Calculated properties

Task: estimate the DFT-PBE result for CoFeN2 (P-4m2) (+2.4% biaxial strain in the (001) plane).
Answer: volume 9.7 Å³/atom

Task: estimate the SevenNet-l3i5 (machine-learned potential) result for Cr2CN (P-6m2) (-4.5% uniaxial strain along [0001]).
Answer: volume 8.4 Å³/atom

Q: What does PET-MAD-S 1.6 (machine-learned potential) give for WMoS6 (#123)?
A: The volume is 25.4 Å³/atom.

Task: estimate the DFT-PBEsol result for CaZrPt2Pb (#65) (pressurized to 2 GPa).
Answer: volume 20.3 Å³/atom

Task: estimate the MACE-MPA-0 (machine-learned potential) result for WMo (#40).
Answer: volume 16.0 Å³/atom

Q: What does DFT-PBEsol give for Li2CaSrH6 (#123)?
A: The volume is 9.9 Å³/atom.

Q: What does DFT (LDA) give for KInBr2 (#164)?
A: The volume is 33.1 Å³/atom.

Task: estimate the DFT-PBEsol result for NiAl2 (Immm) (-0.8% biaxial strain in the (001) plane).
Answer: volume 13.1 Å³/atom

Q: What does DFT-PBE give for Ge3Sn (P-4m2) (-1% biaxial strain in the (100) plane)?
A: The volume is 26.5 Å³/atom.

Q: What does DFT-PBE give for SnSiO4 (#3)?
A: The volume is 15.9 Å³/atom.

Q: What does PET-OMat-S (machine-learned potential) give for Ga2PSb (#160)?
A: The volume is 25.4 Å³/atom.

Task: estimate the PET-OMAD-S (machine-learned potential) result for RhTe (#186).
Answer: volume 23.4 Å³/atom
When RhTe (P63/mmc) is measured, the volume is 19.51 Å³/atom (diffraction).